DFT results

Q: What does hybrid DFT (HSE06) give for lithium hexafluorostannate (P-31m)?
A: The theoretical band gap is 7.83 eV.

Q: What does hybrid DFT (HSE06) give for Sr3SiO (Pnma)?
A: The theoretical band gap is 0.76 eV.
Experimentally, it has an optical gap of 0.84 eV (from a Tauc plot for a direct gap, at room temperature, by diffuse reflectance, on a pressed powder).

Q: What does hybrid DFT (HSE06) give for CaW2O7 (Cmc21)?
A: The theoretical band gap is 3.04 eV.

Q: What does r2SCANh give for ZrPdPb (P63/mmc)?
A: The theoretical band gap is 0.00 eV.